First-principles data

* ordered InTe0.5S0.5 (R3m, rhombohedral), atomically thin sheet, 3 ML: rVV10 (remark: doubtful: the gap is so narrow that the bands may be crossed or inverted) theoretical minimum direct band gap 0.089 eV
* K2PdNiH6 (P-3m1, trigonal): PET-OMat-S (machine-learned potential) volume per atom 14 Å^3/atom
* Pt3Si (C2/m): r²SCAN lattice constant a 7.689 angstrom, length of lattice vector b 7.857 angstrom, lattice parameter c 5.387 angstrom [measured: a = 7.724, b = 7.767, c = 5.39 Å (on the paper's own axes)]
* (0001) TaRu3 surface (P63/mmc, hexagonal), 8.7 Å thick film: r2SCAN+D3(BJ)-ATM WF 4.6 eV
* Ag7Cu (Fm-3m, cubic): r2SCAN+D3(BJ) DOS near E_F (about ±0.4 eV) 0.256 states/eV per atom
* (100) MnAu2Ag6 surface (C2/m, monoclinic), 11.7 Å thick film: PBEsol DOS near E_F (about ±0.2 eV) 0.346 states/eV per atom, spin polarization near E_F -20.26 %, maximum site-projected spin moment 4.051 μB
* Hf6NO (P-31c): r²SCAN formation energy -1.3 eV/atom
* ZnOsF6 (P3): LDA (remark: doubtful: it includes the strain energy of another functional's geometry) formation energy -2.0 eV/atom
* Mg2Ga (P-62m): HSE06 (remark: doubtful: it includes the strain energy of another functional's geometry) formation energy -0.1 eV/atom [measured: Mg2Ga (P-62c): formation enthalpy -27.2 kJ/mol (derived from measured fusion and liquid mixing enthalpies, fusion and mixing calorimetry)]
* Au2InBi (P-6m2): PET-OMat-S (machine-learned potential) volume per atom 25 Å^3/atom
* (11-20) MgLaPd2 surface (R-3m, rhombohedral), 9.0 Å thick film: r²SCAN surface energy per unit area 1.1 J/m2
* Ta3W2Mo (P3m1): PBEsol DOS near E_F (about ±0.2 eV) 0.797 states/eV per atom, polycrystalline shear modulus in the Voigt-Reuss-Hill approximation 81.81 GPa, E_VRH 221.9 GPa, C11 354.9 GPa, C12 205.3 GPa, C13 204.7 GPa